DFT results

| compound | space group | case | observed | method | remark | mean atomic volume [Å³ per atom] |
|---|---|---|---|---|---|---|
| Ni4GeSi3 | P2_1 | - | - | GGA-PBEsol | - | 12.1 |
| HfMoTi | Pnma | at 10 GPa | - | GGA-PBE | - | 17.1 |
| CdZnSn2O6 | R3 | - | - | GGA-PBEsol | - | 12.1 |
| TiO2 | Pnma | -3% biaxial strain in the (001) plane | unstrained TiO2 (P42/mnm): volume 10.41 Å³/atom (diffraction) | MACE-MPA-0 (machine-learned potential) | - | 17.0 |
| InAlS3 | Cm | - | - | GGA-PBEsol | - | 20.6 |
| PtZnSi | P-62m | external pressure of 3 GPa | - | SevenNet-l3i5 (machine-learned potential) | - | 14.5 |
| CuAsBr4 | C2/m | - | - | vdW-DF-cx | - | 26.0 |
| SiCu3 | Pm-3m | - | - | MACE-MPA-0 (machine-learned potential) | - | 12.0 |
| AgCuNiSn | F-43m | - | - | DFT-LDA | - | 14.4 |
| Sr | Im-3m | - | Sr (Fm-3m): volume 56.32 Å³/atom (diffraction) | GGA-PBEsol | - | 51.2 |
| Mg2HgZnS4 | Cm | - | - | GGA-PBEsol | - | 22.4 |
| MgZnO2 | P3m1 | P3m1-ordered, unlike-pair fraction 33% | - | PBEsol+D3 | - | 11.8 |
| rutile VO2 | - | antiferromagnetic order between adjacent (101) planes | VO2 (P42/mnm): volume 9.77 Å³/atom (diffraction) | WC | - | 9.6 |
| ZrGe3O8 | Cm | - | - | SevenNet-l3i5 (machine-learned potential) | - | 11.9 |
| CdGa2S4 | Fd-3m | - | CdGa2S4 (I-4): volume 22.37 Å³/atom (diffraction) | GGA-PBEsol | - | 20.0 |
| CuPt-type Ga2AsSb | - | - | - | GGA-PBE | - | 26.9 |
| NbMo3Se8 | Pmm2 | - | - | GFN1-xTB (tight binding) | doubtful: it relaxed to a cell whose proportions differ from the given one's by over 8% | 19.2 |
| CaMg2Bi2 | P-3m1 | uniaxial strain ∥ [0001]: -1.5% | unstrained CaMg2Bi2 (P-3m1): volume 29.76 Å³/atom (diffraction) | GGA-PBEsol | - | 29.2 |
| Zr2TiC | P6_3/mmc | under biaxial strain of -1.6% in the (0001) plane | - | PET-OMat-S (machine-learned potential) | - | 17.1 |
| GeAs2S2Te2 | Imm2 | - | - | GGA-PBEsol | - | 23.9 |
| Co6FeNi7 | P4/mmm | - | - | MEAM (force field) | - | 11.2 |
| CrMnO4 | Cmmm | - | CrMnO4 (Cmcm): volume 12.84 Å³/atom (298 K, diffraction) | SevenNet-l3i5 (machine-learned potential) | - | 9.9 |
| In2S3 | R-3c | -1.5% biaxial strain in the (11-20) plane | unstrained In2S3 (R-3c): volume 21.83 Å³/atom (diffraction) | GGA-PBEsol | - | 21.5 |
| LiCoO2 | P6_3mc | - | LiCoO2 (R-3m): volume 8.06 Å³/atom (diffraction) | GGA-PBEsol | - | 8.0 |
| VSnS4 | P2/m | uniaxial strain ∥ [001]: +1.6% | - | DFT-LDA | - | 18.8 |
| TaVS5 | Pm | external pressure of 5 GPa | - | DFT-LDA | - | 17.5 |
| Ga2AlN3 | Imm2 | - | - | GGA-PBEsol | - | 11.1 |
| orthorhombic MgSiN2 | - | uniaxial strain ∥ [100]: +3% | - | GGA-PBEsol | - | 10.8 |
| Sn2HfZrO6 | R3m | - | - | GGA-PBEsol | - | 14.2 |
| Ba2CaTi3O9 | P4/mmm | under biaxial strain of +0.5% in the (001) plane | - | rigid-ion Morse (force field) | - | 12.4 |
| CoPSe3 | R-3 | at 2 GPa | - | r2SCAN+rVV10 | - | 19.1 |
| SrCu2P2O6 | I4/mcm | - | - | MACE-MPA-0 (machine-learned potential) | - | 14.3 |